rVV10 gives GaBP2 [P-6m2] a lattice constant a of 3.636 Å, a lattice constant c of 7.398 Å, a density of 2.793 g/cm³ and a mean distance to the nearest neighbour of 2.099 Å.

DFT-r2SCAN predicts that a two-dimensional crystal of TiSSe (+1.2% uniaxial strain in its plane, at right angles to a shortest lattice vector) has a lattice constant a of 3.479 Å, a lattice constant b of 6.119 Å, a mean distance to the nearest neighbour of 2.463 Å, a height between the outermost atoms of 3.084 Å, a shortest distance from Se to its first shell of neighbours of 2.569 Å and a longest distance from Se to its first shell of neighbours of 2.570 Å.

DFT-PBE predicts that NiAs-type TiS has a lattice constant a of 3.258 Å, a lattice constant c of 6.464 Å, a density of 4.466 g/cm³, a mean distance to the nearest neighbour of 2.480 Å, a shortest distance from Ti to its first shell of neighbours of 2.480 Å and a longest distance from Ti to its first shell of neighbours of 2.480 Å. In the lab, it shows a = 3.299, c = 6.38 Å (diffraction) and a density of 4.46 g/cm³ (hexagonal, theoretical density).

DFT-PBE gives SnSi2C3 [#156] a lattice constant a of 3.264 Å, a lattice constant c of 16.12 Å, a density of 4.709 g/cm³ and a mean distance to the nearest neighbour of 1.931 Å.